Computed values

GaTe, free-standing 2D crystal
functional: GGA-PBEsol
ionization energy: 5.35 eV

rutile WO2
functional: r²SCAN
volume: 11.0 Å³/atom
observed: WO2 (P21/c): volume = 11.09 Å³/atom (diffraction)

HfTi2C3 [P-3m1], (10-10) surface, 8.2 Å film
functional: revPBE
density of states within about 0.2 eV of the Fermi level: 0.603 states/eV per atom

cubic Ti4Co4Sb3As [P-43m]
functional: GGA-PBE
remark: doubtful
mean electronic relative permittivity: 20.38
long-wavelength refractive index (mean over directions): 4.514

orthorhombic HfZrNbN3 [Imm2]
functional: DFT-LDA
density of states within about 0.2 eV of the Fermi level: 0.314 states/eV per atom

HfSn3Se2S6, free-standing 2D crystal
functional: r²SCAN
ionization energy: 6.70 eV

orthorhombic TaVO5 [Pmm2], N incorporated on the O sublattice (N_O) (site 3 of 6), 5% N substitution
functional: TPSS
remark: doubtful
theoretical widest gap near the Fermi level: 0.277 eV

trigonal ordered GaSe0.75S0.25 [P3m1], Si incorporated on the Ga sublattice (Si_Ga) (site 3 of 4), sublattice concentration 1/16
functional: PBE+D3(BJ)
remark: doubtful
net spin moment of the cell: 0.096 μB
largest spin moment on one atom: 0.008 μB

orthorhombic In4P2AsSb [Pmm2]
functional: PW91
remark: doubtful: it includes the strain energy of another functional's geometry
energy of formation: -0.19 eV/atom

trigonal ordered In0.5Al0.5As [P-3m1], (10-10) face, film thickness 6.7 Å
functional: GGA-PBEsol
remark: doubtful
density of states within about 0.2 eV of the Fermi level: 0.384 states/eV per atom

TaMo [R-3m], neutral Mo vacancy (next to 6 Mo and 2 Ta), 32-atom cell
functional: rev-vdW-DF2
density of states within about 0.4 eV of the Fermi level: 0.846 states/eV per atom

rhombohedral BaZrO2 [R3m], (11-20) face, film thickness 7.5 Å
functional: MACE-MPA-0 (machine-learned potential)
surface energy: 0.04 J/m2